Computed values

compound	space group	case	theory	remark	result	experimental value
Cs2MoZnF6	Fm-3m, No. 225	-	HSE06	-	net magnetization 0.20 μB/atom	-
PdCuSn8	C222, No. 21	uniaxial strain ∥ [100]: -1.2%	MACE-MPA-0 (machine-learned potential)	-	atomic volume 24.6 Å³/atom	-
siderite (ferrous carbonate)	R-3c, No. 167	uniaxial strain ∥ [1-100]: -1.5%	GGA-PBEsol	-	average DOS within approximately ±0.2 eV of the Fermi level 0.917 states/eV per atom; DOS spin polarization near EF -100 %; largest local magnetic moment (spin contribution) 3.382 μ_B; E_strain 0.848 meV atom⁻¹; uniaxial stress (tension positive) -1.945 GPa	unstrained FeCO3 (calcite type, R-3c): ordered moment = 5 μB (for Fe, neutron diffraction)
MgCd2ZnO4	Pm, No. 6	-	revTPSS	-	CBM effective mass 0.14 m0	-
Nb3InN4	Pm-3m, No. 221	-	GGA-PBEsol	-	atomic volume 11.0 Å³/atom	-
B2NAs	P3m1	-	rev-vdW-DF2	-	crystallographic density Dx 3.789 g/cm^3; average nearest-neighbour interatomic distance 1.867 angstrom; lattice parameter along the a axis 2.631 angstrom; cell parameter along the c axis 16.17 angstrom; average As-site bond length (first coordination sphere) 2.319 angstrom	-
K4ZnSbAs	R3m, No. 160	-	PET-OMAD-S (machine-learned potential)	without LO-TO splitting	maximum zone-center phonon frequency (no LO-TO splitting) 310 cm-1	-
PtNiGe	I-4m2, No. 119	-	GGA-PBEsol	-	average DOS within approximately ±0.2 eV of the Fermi level 0.329 states/eV per atom; average band velocity magnitude at EF 8.164 10⁵ m/s	-
hexagonal titanium diboride	-	(11-20) biaxial strain, ε = -2%	GGA-PBEsol	without LO-TO splitting	maximum zone-center phonon frequency (no LO-TO splitting) 953 cm-1	-
Sc3TiAl2O9	P4/mmm	-	vdW-DF-C09	doubtful	average DOS within approximately ±0.4 eV of the Fermi level 0.223 states/eV per atom	-
Au3Ag2Cu2Al2	P3m1, No. 156	at 1.5 GPa	GGA-PBEsol	-	average DOS within approximately ±0.2 eV of the Fermi level 0.277 states/eV per atom	-
SnGeSe4	P-3m1	-	MACE-MPA-0 (machine-learned potential)	doubtful: it includes the strain energy of another functional's geometry	formation energy from the elements -0.22 eV/atom	-
Sr2WO4	I4/mmm	-	PET-OMat-S (machine-learned potential)	without LO-TO splitting	maximum zone-center phonon frequency (no LO-TO splitting) 642 cm-1	-
3R-MoS2	R3m	-	GFN1-xTB (tight binding)	doubtful: it relaxed to a cell whose proportions differ from the given one's by over 8%	elastic stiffness coefficient c33 75.25 GPa; elastic stiffness coefficient c44 8.97 GPa; isotropic Poisson ratio (VRH) 0.288	C33 = 48.32 GPa (3-layer polytype, Raman interlayer breathing modes), C44 = 16.9 GPa (3-layer polytype, Raman interlayer shear modes)
W3Mo	P-1, No. 2	-	PW91	-	calculated energy band gap 0.00 eV	-
LaYCo4Cd4As4	Pm, No. 6	in the LaYCo4Au4As4 lattice	GGA-PBE	-	average DOS within approximately ±0.4 eV of the Fermi level 0.630 states/eV per atom	-
Ba2FeNbO6 (BFN)	P4/mmm, No. 123	at 7.5 GPa	HSEsol	-	calculated energy band gap 0.00 eV	-
InAlPSb	Pmm2, No. 25	+2% equibiaxial strain in (001), other strain components zero	GGA-PBE	doubtful: the gap is so narrow that the bands may be crossed or inverted	calculated energy band gap 0.12 eV	-
Hg5SeTe4	I4/mmm, No. 139	-	rev-vdW-DF2	without LO-TO splitting	maximum zone-center phonon frequency (no LO-TO splitting) 132 cm-1	-
VWN2	P4/mmm, No. 123	-	SevenNet-l3i5 (machine-learned potential)	without LO-TO splitting	maximum zone-center phonon frequency (no LO-TO splitting) 477 cm-1	-
Mg4S3Te	P3m1	-	r²SCAN	-	G_VRH 18.66 GPa; Young's modulus (Voigt–Reuss–Hill average) 50.08 GPa; elastic stiffness coefficient c11 80.50 GPa; elastic stiffness coefficient c12 42.69 GPa; elastic stiffness coefficient c13 34.75 GPa	-
V2InC	P63/mmc, No. 194	(0001) biaxial strain, ε = +3%	vdW-DF	-	average DOS within approximately ±0.2 eV of the Fermi level 0.804 states/eV per atom	-
bcc elemental tin	Im-3m, No. 229	-	PBE+D2	-	atomic volume 27.5 Å³/atom	Sn (I41/amd): volume = 27.05 Å³/atom (diffraction)
NaCrO2 (sodium chromium oxide)	C2/m, No. 12	-	GGA-PBE	-	largest local magnetic moment (spin contribution) 2.733 μ_B	-